Computed values

Calculations on the (11-20) surface of NiAl7 [P-6m2] (5.7 Å film) with PBEsol yield a workfunction of 4.09 eV.
In the lab, IrSi (Pnma) shows a work function of 5.08 eV (photoemission in UHV). With r²SCAN, we obtain for the (001) face of orthorhombic IrSi (film thickness 6.3 Å) a workfunction of 5.03 eV.
Calculations on the (100) face of orthorhombic CoTiSi [Pnma] (film thickness 12.2 Å) with r²SCAN yield a workfunction of 4.89 eV.
When VO2 (P21/c) is measured, the work function is 4.81 eV. With PBEsol, we obtain for the (100) face of rutile VO2 [P42/mnm] (film thickness 9.1 Å) a workfunction of 5.76 eV.
Calculations on the (110) face of tetragonal Zr2HfN3 [I4/mmm] (film thickness 9.2 Å) with PBE yield a workfunction of 2.15 eV.
With PBEsol, we obtain for a (001) surface slab of BiLu (approximately 12 Å thick, with P on the outermost Bi sites) (remark: doubtful) a workfunction of 3.69 eV.
With PBEsol, we obtain for the (11-20) face of rhombohedral Si2CGe [R3m] (film thickness 8.4 Å) a workfunction of 4.44 eV.
Calculations on a (010) surface slab of Ni2V (approximately 7 Å thick, with Mo on the outermost V sites) with AM05 yield a workfunction of 4.16 eV.
In experiments on C (graphene, P63/mmc), the work function is 4.6 eV (monolayer). Calculations on a 2D sheet of rhombohedral C [R-3m] (layer count 3) with HSE06 yield a workfunction of 4.37 eV.
With PBEsol, we obtain for the (10-10) surface of Zr3CN2 [P-3m1] (5.6 Å film) a workfunction of 3.57 eV.
Calculations on a 2D sheet of monoclinic ZrHf2Se3Te3 [Cm] (1-layer-thick film) with PBE+D3(BJ) yield a workfunction of 4.87 eV.
Experiment gives the (10-11) surface of Re (P63/mmc) a work function of 5.25 eV ((10-11) face, clean, annealed below 800 K, first of two surface structures; flat facet may raise measured value, probe-hole field emission). Calculations on the (10-11) surface of hcp Re [P63/mmc] (10.5 Å film) with PBEsol yield a workfunction of 5.07 eV.